Cr3N (P6322, No. 182) / MS-B86bl / volume 10.0 Å³/atom
AgAuAs2O4 (Pm) / optB88-vdW / volume 14.6 Å³/atom
AlB2N3 (P3m1), at 10 GPa / PBEsol / volume 7.1 Å³/atom
ilmenite cadmium metastannate, +2.4% equibiaxial strain in (10-10) / LDA / volume 13.0 Å³/atom
ScCuO2 (C2/m, No. 12) / MACE-MPA-0 (machine-learned potential) / volume 13.1 Å³/atom; vs measured: ScCuO2 (P63/mmc): volume 12.78 Å³/atom (11 K, diffraction)
indium vanadate (I41/a, No. 88) / MS1 / volume 11.1 Å³/atom; vs measured: InVO4 (Cmcm): volume 13.53 Å³/atom (diffraction)
PtSTe (F-43m) / PET-OMat-S (machine-learned potential) / volume 26.0 Å³/atom
Mo3Ag (Cmmm, No. 65) / vdW-DF3-opt1 / volume 15.8 Å³/atom